DFT results

| crystal | symmetry | case | functional | result | experiment |
|---|---|---|---|---|---|
| NiFeCs<sub>2</sub>F<sub>6</sub> | R3m | - | PBE+U | formation energy -2.70 eV/atom | - |
| AlAg | Cmmm | external pressure of 5 GPa | DFT (r2SCAN) | longest Ag bond length in the first coordination shell 2.858 angstrom; ΔV/V<sub>0</sub> -4.540 % | - |
| niobium | - | - | ADP (force field) | average volume per atom 17.7 A^3/atom | volume = 18.56 Å³/atom (diffraction) |
| SnS2 | - | sheet, -0.8% uniaxial strain along a shortest lattice vector | PW91 | theoretical direct gap E<sub>g</sub>,dir 1.785 eV | - |
| ZnCd<sub>3</sub>SeTe<sub>3</sub> | R3m | - | AM05 | conduction-band effective mass 0.07 mₑ | - |
| OsRb<sub>2</sub>Br<sub>6</sub> | Fm-3m | - | MACE-MPA-0 (machine-learned potential) | formation energy -1.08 eV/atom | - |
| gallium telluride | - | two-dimensional (2D) nanosheet, +1.5% uniaxial strain along the shortest lattice vector | rSCAN | theoretical direct gap E<sub>g</sub>,dir 2.298 eV | - |
| Na<sub>3</sub>BN<sub>2</sub> | P2<sub>1</sub>/c | ε<sub>biax</sub> = +1.6% in the (100) plane | DFT (PBEsol) | conduction-band effective mass 0.45 mₑ | - |